First-principles data

rhombohedral NaLiTa2O6 (R3)
functional: PBEsol
volume per atom: 11.3 Å^3/atom

rock-salt AgBr (Fm-3m)
functional: r2SCAN
melting temperature: 434.9 K
experiment: melting point 419 °C (cubic)

Sr2ZrSnO6 (I4/m), -1.6% biaxial strain in the (100) plane
functional: PBEsol
c-axis length: 8.126 Å
mass density: 6.030 g cm⁻³
average nearest-neighbor distance: 2.148 Å
shortest Sn–neighbor distance in the first coordination shell: 2.022 Å
longest Sn–X distance (X = first-shell neighbor): 2.063 Å
(100) out-of-plane strain: 1.296 %

cubic LaH3 (Fm-3m), uniaxial [110] strain of +1%
functional: revPBE
remark: without LO-TO splitting
highest optical phonon frequency at Γ: 940 1/cm

tetragonal Li2BiCl5 (I4/m)
functional: r2SCAN+rVV10
theoretical electronic band gap: 2.57 eV

hexagonal close-packed Al
functional: SevenNet-0 (machine-learned potential)
compression modulus: 77 GPa
experiment: Al (Fm-3m): bulk modulus 75 GPa (adiabatic)

monoclinic Ta6WB7 (C2/m)
functional: MACE-MPA-0 (machine-learned potential)
formation energy from the elements: -0.62 eV atom⁻¹

hexagonal AlN (P-6m2)
functional: PBEsol
remark: doubtful: the gap is so narrow that the bands may be crossed or inverted
theoretical E_g (direct): 1.527 eV
experiment: AlN (F-43m): smallest direct gap 5.93 eV (film, spectroscopic ellipsometry)

tetragonal KLaTi2O6 (P4/mmm), +2.4% biaxial strain parallel to (001), zero out-of-plane strain
functional: WC
theoretical E_g (direct): 1.964 eV

orthorhombic SrRuO3 (Imma), under an applied pressure of 5 GPa
functional: PBE
remark: doubtful: it includes the strain energy of another functional's geometry
H − H(Cmcm): -24.20 meV/atom

tetragonal HfNbCr2Mo4 (P4/mmm), uniaxial strain ∥ [001]: +2%, transverse dimensions constant
functional: PET-OMat-S (machine-learned potential)
strain-induced change in total energy: 5.972 meV/atom
axial stress under uniaxial loading (tensile positive): 6.006 GPa

Cr3Si (Fm-3m), +2% biaxial strain in the (110) plane
functional: MS2
remark: doubtful
net spin moment: 0.50 μB/atom

V3CoP4O16 (Pm)
functional: PBE+U
unit cell dimension a: 4.900 Å
unit-cell parameter b: 5.870 Å
c-axis length: 10.01 Å
lattice angle β of the conventional cell: 90.80 deg

monoclinic Ga4TeSe2S (Cm)
functional: PBEsol
CBM effective mass: 0.18 m0

W2SSe3 (P3m1)
functional: GFN1-xTB (tight binding)
CBM effective mass: 0.61 m0

LaAgZnAs2 (P3m1), +3.6% shear strain between [1-100] and [0001]
functional: HSE06@PBE
theoretical electronic band gap: 0.70 eV